In experiments on HgV2O6 (Pbca), the volume is 11.69 Å³/atom (293 K, diffraction). At the r2SCAN+U level, mercury(II) metavanadate (HgV2O6) (C2/m, no. 12) shows a cell volume per atom of 13 Å^3/atom.

At the r²SCAN level, Ni2In2O7 (Imma) shows a cell volume per atom of 10 Å^3/atom.

According to r²SCAN, Ir6Pt2B8I (C2/m) has a cell volume per atom of 16 Å^3/atom.

According to HSE06, ZnZrSn5O13 (C2/m, no. 12) has a cell volume per atom of 12 Å^3/atom.

At the PBEsol level, NaZr3Pd2N (Fd-3m, no. 227) shows a cell volume per atom of 16 Å^3/atom.

According to HSEsol, Cs14Ag7Bi6AuCl42 (P-1, no. 2) has a cell volume per atom of 30 Å^3/atom.

Experiment gives SnTe (Fm-3m) a volume of 31.11 Å³/atom (diffraction). According to r2SCAN+rVV10, tin(II) telluride (SnTe) (P63/mmc, no. 194) has a cell volume per atom of 32 Å^3/atom.

According to r²SCAN, Pt3CuSn6 (P-3m1, no. 164) (spin-restricted) has a cell volume per atom of 22 Å^3/atom.